At the r2SCAN level, SrS3 (strontium trisulfide) (No. 41) shows an E_form of -1.20 eV/atom. At the r2SCANh level, Ga36N35P (No. 156) shows an E_form of -0.64 eV/atom. At the r2SCAN+rVV10 level, Cu4Ni2P6Sr3 (No. 71) shows an E_form of -0.72 eV/atom. According to r2SCAN+rVV10, CuHgSe2 (No. 122) has an E_form of -0.18 eV/atom. According to r2SCAN+rVV10, AsGeSbZn (No. 9) has an E_form of -0.11 eV/atom. According to r2SCAN+rVV10, AlSe (aluminum monoselenide) (No. 194) has an E_form of -0.82 eV/atom. At the r2SCAN+rVV10 level, Ni2TaTe2 (No. 62) shows an E_form of -0.38 eV/atom. At the r2SCAN+rVV10 level, BiHgP (No. 156) shows an E_form of 0.14 eV/atom. According to r2SCAN, Ga8O14Si (No. 26) has an E_form of -2.12 eV/atom. At the r2SCAN level, Pd5SbSi (No. 123) shows an E_form of -0.54 eV/atom. At the HSE06 level, H2Sr2Te (No. 139) shows an E_form of -1.14 eV/atom. At the r2SCAN+U level, triclinic bismuth nickelate shows an E_form of -1.19 eV/atom. At the r2SCAN+rVV10 level, Ba3Bi5 (No. 63) shows an E_form of -0.80 eV/atom. According to r2SCAN, Heusler Co2FeGe (Fm-3m) has an E_form of -0.20 eV/atom. Experiment gives Co2FeGe (Fm-3m) a formation enthalpy of -0.12 eV per atom (give or take 0.022, at 298 K, by direct synthesis calorimetry). According to r2SCAN, Ca4GaNbO8 (No. 14) has an E_form of -3.03 eV/atom. According to rev-vdW-DF2, Ne63Cl (Fm-3m) has an E_form of -0.01 eV/atom. At the r2SCAN+rVV10 level, Cu2Pd3Sr (No. 191) shows an E_form of -0.37 eV/atom. At the r2SCAN level, TaMoC (C2/m) shows an E_form of -0.41 eV/atom. At the r2SCAN level, OSc3Zn (No. 63) shows an E_form of -1.49 eV/atom. According to PBEsol, Cu8Ir8MgO48Sr15 (No. 1) has an E_form of -1.64 eV/atom. According to r2SCAN, Sc2TeY (No. 62) has an E_form of -0.57 eV/atom. According to HSE06, Bi2CdTiO6 (R3) has an E_form of -1.72 eV/atom. According to r2SCAN+rVV10, La3SbTe2 (No. 71) has an E_form of -1.77 eV/atom. According to HSE06, magnesioferrite (magnesium ferrite) has an E_form of -2.05 eV/atom. When it is measured, the formation enthalpy is -1438 kJ/mol (298 K).